Calculated properties

Compound & Symmetry & System & measured & Functional & Remark & Result \\
\hline
NiB4 & R-3m & +1.6% biaxial strain in the (0001) plane, other dimensions held & - & PET-OMat-S (machine-learned potential) & - & strain-induced change in total energy 5.781 meV per atom; mean in-plane stress (negative in compression) 7.746 GPa \\
Ni2InSn2 & P3m1 & - & - & hybrid DFT (HSE06) & doubtful: it includes the strain energy of another functional's geometry & ΔH$_{f}$ -0.2 eV per atom \\
rhombohedral La$_{6}$IrO$_{12}$ & R$\bar{3}$ & - & - & B1WC & - & theoretical band gap 1.3 eV \\
orthorhombic SiCl$_{3}$At & Pmn2$_{1}$ & - & - & PET-MAD-S 1.6+D3(BJ) (machine-learned potential) & - & lowest ω$_{opt}$(Γ) (< 0 if imaginary) 15.63 1/cm \\
monoclinic Sr$_{2}$LaInTe$_{4}$ & P2/m & - & - & DFT-PBEsol & - & lowest ω$_{opt}$(Γ) (< 0 if imaginary) 39.04 1/cm \\
α-SnSe & - & -0.75% [001] uniaxial strain & unstrained SnSe (orthorhombic Pnma layered): band gap = 0.86 eV (300 K, earlier reports) & vdW-DF-C09 & - & theoretical band gap 0.7 eV \\
cubic CaAlBr$_{6}$ & Fm$\bar{3}$m & - & - & PET-MAD-S 1.6 (machine-learned potential) & - & V/N 38 Å3/atom \\
tetragonal Mo$_{2}$Ag$_{2}$NiAl$_{3}$ & P4mm & - & - & DFT (r2SCAN) & - & bulk modulus B$_{0}$ 152 GPa \\
orthorhombic NbZrB$_{2}$ & Amm2 & - & - & DFT (r2SCAN) & - & V/N 12 Å3/atom \\
tetragonal CoAg$_{2}$Cu$_{2}$ & I4/mmm & +1% (001) biaxial strain & - & PET-OMat-S (machine-learned potential) & - & V/N 14 Å3/atom \\
C14H14N4O6 & P-1 & +3% uniaxial strain along [100], other dimensions held & - & HLE16 & - & theoretical lowest direct bandgap 2.093 eV \\
B20 NiSi & P213 & +1.5% shear strain between [001] and [110] & - & DFT (LDA) & - & density of states N(E) averaged over approximately E$_{F}$ ± 0.2 eV 0.336 states/eV per atom \\
W2TiMoSe8 & Pmm2 & - & - & TM & - & density of states N(E) averaged over approximately E$_{F}$ ± 0.4 eV 0.336 states/eV per atom \\
trigonal In$_{2}$AlP$_{2}$As & P3m1 & - & - & DFT-PBEsol & - & V/N 25 Å3/atom \\
defect chalcopyrite CdAl$_{2}$Se$_{4}$ & I$\bar{4}$ & - & volume = 25.20 Å³/atom (diffraction) & DFT-PBEsol & - & V/N 25 Å3/atom \\
cubic V$_{2}$CrFe & Fm$\bar{3}$m & - & - & MACE-MPA-0 (machine-learned potential) & - & ΔH$_{f}$ -0.1 eV per atom \\
Cs2NaSbO4 & I-4 & at 0.5 GPa & - & mTASK & - & theoretical band gap 5.3 eV \\
Nb5W4Ta & P4/mmm & - & - & hybrid DFT (HSE06) & - & theoretical band gap 0.0 eV \\
tetragonal PdNi$_{3}$ & I4/mmm & - & - & PET-OMat-S (machine-learned potential) & - & elastic tensor component C$_{44}$ 104.2 GPa; Hill-averaged Poisson ratio 0.319; speed of sound (longitudinal, polycrystalline) 5.452 km/s; S-wave velocity of the polycrystalline material 2.810 km/s; elastic-constant Debye temperature T$_{D}$ 409.2 K \\
orthorhombic Nb$_{11}$V & Cmmm & - & - & DFT (r2SCAN) & - & mass density 8.409 g/cm3; average nearest-neighbour interatomic distance 2.804 Å; unit-cell edge length a 4.650 Å; unit cell dimension b 13.90 Å; c-axis lattice parameter 6.556 Å; mean distance between the vanadium site and the 8 closest atoms 2.812 Å \\
orthorhombic Hf$_{2}$Si$_{2}$CGe$_{3}$ & Cmm2 & - & - & DFT (r2SCAN) & - & ΔH$_{f}$ 0.2 eV per atom \\
cubic Zr$_{3}$Ge & Pm$\bar{3}$n & same cell size and shape as Nb$_{3}$Ge & unstrained Zr3Ge (tP32 (Ti3P), P42/n): band gap = 0 eV (a metal, no gap) & hybrid DFT (HSE06) & - & theoretical band gap 0.0 eV \\
monoclinic Al$_{3}$AsSeS$_{2}$ & Cm & - & - & r2SCAN+rVV10 & - & V/N 21 Å3/atom \\
rhombohedral Ba$_{2}$SnI$_{6}$ & R$\bar{3}$m & - & - & PBE0 & - & theoretical band gap 2.9 eV \\